Computed values

[SevenNet-0+D3(BJ) (machine-learned potential)] trigonal Bi5SbSe6 [P3m1, #156]: bulk elastic modulus = 42 GPa
[PET-MAD-S 1.6 (machine-learned potential)] monoclinic InGaAlAs3 [Cm, #8]: bulk elastic modulus = 63 GPa
[DFT-PBE] tetragonal ZrSiTe [P4/nmm, #129]: bulk elastic modulus = 38 GPa [lab value: bulk modulus = 40.9 GPa (single crystal, high-pressure single-crystal X-ray diffraction)]
[RPBE] Sc [Im-3m]: bulk elastic modulus = 51 GPa [lab value: Sc (P63/mmc): bulk modulus = 56.6 GPa (CRC Handbook value)]